Computed values

[DFT (r2SCAN)] Lu4CoSn8 in Pmm2: calculated electronic band gap = 0.00 eV
[PW91] TiN (titanium mononitride), lattice fixed to that of HfN: D(E) averaged from about 0.2 eV below to about 0.2 eV above EF = 0.554 states/eV per atom, ⟨vF⟩ = 5.697 10⁵ m/s
[DFT (PBE)] MgPbSSe in R3m, biaxially strained by -2.4% in the (11-20) plane, cell otherwise fixed (remark: doubtful): static dielectric constant κ = 36.6
[EAM (force field)] Fe2CoPdNi4 in Pmmm: VRH shear modulus G = 56.24 GPa, Young's modulus E in the Hill approximation = 150.4 GPa
[MACE-MPA-0 (machine-learned potential)] PbCaHfZrO6 in F-43m: heat of formation = -2.97 eV atom⁻¹
[EAM (force field)] Fe14CoNi in Cmmm: compression modulus = 170 GPa
[DFT (r2SCAN)] Pb3SSe2 in Immm: heat of formation = -0.68 eV atom⁻¹
[PET-OMat-S (machine-learned potential)] AlTaO4 (aluminium tantalate) in I41md, +1.5% (001) biaxial strain: atomic volume = 10.8 Å3/atom [measured: unstrained AlTaO4 (C2/m): volume = 11.73 Å³/atom (diffraction)]
[DFT (r2SCAN)] Ba3CrF10 in Cmcm: magnetic moment = 0.14 μB per atom
[PBE+D3(BJ)] Sn2W2S7Se in P3m1: calculated electronic band gap = 0.00 eV
[hybrid DFT (HSE06)] cubic CaVO3 in Pm-3m (remark: doubtful): magnetic moment = 0.20 μB per atom
[DFT (PBE)] Re3B in Cmcm, pressure: 12 GPa: atomic volume = 12.1 Å3/atom [measured: Re3B (Cmcm) at ambient pressure: volume = 12.21 Å³/atom (diffraction)]
[hybrid DFT (HSE06)] HfSn2PtSe8 in C2/m: calculated lowest direct band-gap energy E_dir = 0.748 eV
[DFT (PBEsol)] CaIn2P2 in P63/mmc: electron effective mass m* = 0.25 m_0
[DFT (PBEsol)] Y2Sc2GaN5 in R3m (remark: doubtful: it includes the strain energy of another functional's geometry): heat of formation = -1.54 eV atom⁻¹
[PET-OMat-S+D3(BJ) (machine-learned potential)] WMoSSe3 in Cm: heat of formation = -0.71 eV atom⁻¹
[DFT (PBE)] KLiTa2O6 in Pmm2: heat of formation = -2.73 eV atom⁻¹
[SevenNet-0 (machine-learned potential)] ordered PdGe0.5Si0.5 in Pmc21, +1.5% shear deformation between [001] and [010]: energy difference ΔE with respect to the unstrained lattice = 0.422 meV per atom, tangential stress = 0.576 GPa
[DFT (LDA)] BiSbS3, 2D sheet, uniaxially strained in-plane by -0.75%, normal to a shortest lattice vector (remark: doubtful): ionization energy = 5.99 eV
[PET-OMat-S (machine-learned potential)] CoPdSi2 in P21, -1.6% (001) biaxial strain: energy difference ΔE with respect to the unstrained lattice = 3.585 meV per atom, mean in-plane stress σ∥ (positive = tensile) = -2.753 GPa
[DFT (PBE)] W2MoGe2Si4 in Cm: cell parameter a = 12.66 Å, length of lattice vector b = 3.267 Å, unit cell dimension c = 8.006 Å, crystal density = 9.338 g/cc, mean NN distance = 2.617 Å, lattice parameter β (conventional cell) = 129.2 degrees
[DFT (PBE)] Hf6Co7Ga8Al8 in Fm-3m: atomic volume = 14.9 Å3/atom
[DFT (LDA)] tetradymite-type Sb2SeTe2, -0.75% (0001) biaxial strain (remark: without LO-TO splitting): highest Γ-point phonon frequency = 187 cm-1 [measured: unstrained Sb2SeTe2 (rhombohedral tetradymite-type, R-3m): highest zone-centre phonon = 168 cm⁻¹ (300 K, polarised micro-Raman)]
[DFT (r2SCAN)] Co7PtPd6 in P4/mmm: magnetic moment = 1.17 μB per atom
[DFT (PBEsol)] EuSrNF in R3m: atomic volume = 17.5 Å3/atom
[DFT (PBEsol)] Fe3Ni3Si2 in Pmmm, +1% (100) biaxial strain: D(E) averaged from about 0.2 eV below to about 0.2 eV above EF = 0.659 states/eV per atom, spin polarization P close to the Fermi level = -53.00 %, largest on-site spin moment = 2.203 μ_B
[DFT (PBEsol)] LiC in P-6m2: atomic volume = 7.8 Å3/atom [measured: LiC (Immm): volume = 11.99 Å³/atom (diffraction)]
[LAK] SnSi4CGe4 in R3m, pressure: 6 GPa: atomic volume = 19.9 Å3/atom
[DFT (PBE)] Cu2InGaSe4 in I-4, +1.5% (001) biaxial strain: out-of-plane strain ε⊥ for the (001) orientation = -1.835 %
[PET-OMat-S (machine-learned potential)] Li4InGe in P-6m2: atomic volume = 17.3 Å3/atom
[PBE+D3(BJ)] SnGeSb4Te8 in Cm, -0.5% (100) biaxial strain: first-shell Sn bond distance (max.) = 3.290 Å, out-of-plane strain ε⊥ for the (100) orientation = 0.585 %
[DFT (PBEsol)] Ni2Cu3 in C2/m: atomic volume = 11.0 Å3/atom